Simulation summary

Li₂CdSiTe₄ (space group #121), -2.25% [001] uniaxial strain; B3LYP; calculated energy gap: 2.40 eV
Ga4Al3SbAs6 (space group R3m), +0.75% shear strain between [11-20] and [0001]; HSE06 hybrid DFT; calculated energy gap: 0.75 eV
post-perovskite alumina, external pressure of 4.5 GPa; HSE06 hybrid DFT; calculated energy gap: 6.75 eV [measured: Al2O3 (α (sapphire), R-3c) at ambient pressure: band gap = 8.8 eV]
PtSeTe (space group #12); HSE06 hybrid DFT; calculated energy gap: 0.00 eV
Ti₅Cu₃Ru₂ (space group #156), in the Ti₅Cu₃Al₂ lattice; HSE06 hybrid DFT; calculated energy gap: 0.00 eV
TaNO (space group C2/m); HSE06 hybrid DFT; calculated energy gap: 3.34 eV [measured: optical gap = 2.15 eV (roughly, at an unstated temperature)]
NaAuTe₂ (space group #12); r2SCAN+rVV10; calculated energy gap: 0.00 eV
C₂H₇N₃O₂ (space group #2), external pressure of 4 GPa; PBEsol+D3; calculated energy gap: 3.56 eV